With HSE, we obtain for Hg replacing Ag (4-fold site) in Ag2SiS3 in P21/c (on 1 of 8 sublattice sites) a computed largest gap near EF of 1.363 eV and a computed E_gap (HOMO-LUMO) of 0.000 eV.
Calculations on As substituting for S in HgIn4P4S in R3m (1 in 4) with r2SCAN+D3(BJ)-ATM (remark: doubtful: the moment doesn't fit the electron count, so bands are partly filled on this k-mesh) yield a total magnetic moment per cell of 0.556 Bohr magnetons and a max. atomic spin moment ms of 0.148 Bohr magnetons.
With HSE, we obtain for a (010)-oriented Cd4HgS3Se2 surface in R3m (6.3 Å thin film) an EA of 3.94 eV.
Experimentally, RbUO3 (Pm-3m) has an ordered moment of 0.2 μB (for U, roughly, at a low temperature, by neutron diffraction, on a powder). With r²SCAN, we obtain for RbUO3 in Pm-3m a max. atomic spin moment ms of 1.086 Bohr magnetons.
With HSE, we obtain for a (100) slab of hafnium tantalum germanide (HfTa2Ge2) in P4/mbm (6.9 Å thin film) an electron work function of 4.48 eV.
With r²SCAN, we obtain for Ag7Al in C2/m a density of states within about 0.4 eV of the Fermi energy of 0.281 states/eV per atom.
With r²SCAN, we obtain for a (11-20) slab of Ta3W2Mo intermetallic in P3m1 (4.6 Å thin film) a density of states within about 0.2 eV of the Fermi energy of 1.251 states/eV per atom.
With HISS, we obtain for a (110)-oriented antifluorite Mg2Ge surface (11.2 Å thin film) (remark: doubtful: it includes the strain energy of another functional's geometry) a surface energy of 0.88 J/m^2.
Calculations on a neutral Se monovacancy (site 2 of 3) in NaPSe3 in P-1 (30 atoms per supercell) with AM05 yield a computed largest gap near EF of 1.211 eV and a computed E_gap (HOMO-LUMO) of 1.211 eV.
With r²SCAN, we obtain for a (110) slab of RhPdZnAl intermetallic in P4mm (8.5 Å thin film) an electron work function of 4.83 eV.
With r2SCAN+D3(BJ)-ATM, we obtain for Hf replacing Mo in Mo3Ir intermetallic in Pm-3n (dopant: Hf, 16.7%) a density of states within about 0.4 eV of the Fermi energy of 0.937 states/eV per atom.
Calculations on tetragonal YSi2 with LDA yield a density of states within about 0.2 eV of the Fermi energy of 0.437 states/eV per atom.
Calculations on a (100) slab of magnesium lanthanum palladium silicide (MgLaPdSi2) in I-4m2 (8.3 Å thin film) with TASK yield a computed band gap of 0.00 eV.
With GGA-PBEsol, we obtain for the (10-10) surface of Mg6Pt2Ag in P-3m1 (4.0 Å film) (remark: doubtful) a density of states within about 0.2 eV of the Fermi energy of 0.415 states/eV per atom.
With HSE, we obtain for In replacing Tl in Tl3TaS3Se in R3m (on 1 of 12 sublattice sites) (remark: doubtful: the result may have an error that comes from the set-up or the analysis) an average bond length at the dopant site (5 nearest neighbors) of 3.251 angstrom.
With GGA-PBEsol, we obtain for a (101) film of CaCu4Zn2 (about 8 Å thick (on the ordered crystal's own axes), with Ag for the outermost Cu) a computed band gap of 0.00 eV.
With r²SCAN, we obtain for SrFeO6I in P312 (remark: not the ground state) a me* of 1.11 m0.
With GGA-PBEsol, we obtain for Ga replacing Si in Si4Sn3Ge in P-43m (dopant: Ga, 12.5%) a density of states within about 0.4 eV of the Fermi energy of 0.184 states/eV per atom.
Calculations on a (10-10) slab of CrIr2 intermetallic in P-62m (6.2 Å thin film) with TM (remark: doubtful) yield an electron work function of 5.03 eV.
With GGA-PBEsol, we obtain for Cd5STe4 in I-4m2 a volume of 32.1 Å³ per atom.
With GGA-PBEsol, we obtain for the (100) surface of MgCd2O3 in Cmc21 (10.5 Å film) a surface energy of 0.93 J/m^2.
With r²SCAN, we obtain for N replacing O in K2SO3 in P-3m1 (on 1 of 18 sublattice sites) a total magnetic moment per cell of 1 Bohr magnetons and a max. atomic spin moment ms of 0.281 Bohr magnetons.
With MS2, we obtain for the (11-20) surface of PbSnTe2 in R3m (6.6 Å film) an EA of 3.91 eV.
Calculations on Sn replacing Te (4-fold site) in Te4O9 in R-3 (on 1 of 8 sublattice sites) with DSH yield a computed largest gap near EF of 4.273 eV and a computed E_gap (HOMO-LUMO) of 4.273 eV.
Calculations on neutral F in an interstitial position in Ga5As3Sb2 in Cm (30-site supercell, all Δμ = 0 relative to the elemental phases) with HSE (remark: doubtful: it includes the strain energy of another functional's geometry) yield an E_form of -1.59 eV.
With HSE, we obtain for a neutral Al monovacancy in lanthanum copper aluminum silicide (LaCuAlSi2) in I-4m2 (25 atoms per supercell) a density of states within about 0.4 eV of the Fermi energy of 0.362 states/eV per atom.
With vdW-DF-cx, we obtain for a (100) slab of CaNi2Cu4 intermetallic in I4/mmm (9.3 Å thin film) a density of states within about 0.2 eV of the Fermi energy of 0.666 states/eV per atom.
With HISS, we obtain for 4H-NbSe2 a density of states within about 0.4 eV of the Fermi energy of 0.613 states/eV per atom.
Calculations on a neutral Ga vacancy (11-fold site) in BaNi4Ga6 in P-6m2 (33-atom cell) with r²SCAN yield a mean radial displacement of the defect's first coordination shell (positive outward) of -0.010 angstrom and a greatest distance moved by any host atom of 0.085 angstrom.
Calculations on a (010)-oriented AgGaSTe surface in Cc (4.2 Å thin film) with HISS yield an EA of 3.23 eV.
With HSEsol, we obtain for a neutral La monovacancy (13-fold site) in lanthanum nickel antimonide (La4Ni3Sb8) in P-4m2 (30 atoms per supercell) a density of states within about 0.4 eV of the Fermi energy of 0.404 states/eV per atom.
Measurements on BaSe3 (P-421m) find a volume of 28.15 Å³/atom (diffraction). Calculations on barium selenide (BaSe3) in Cmcm with PET-OMAD-S (machine-learned potential) yield a volume of 32.5 Å³ per atom.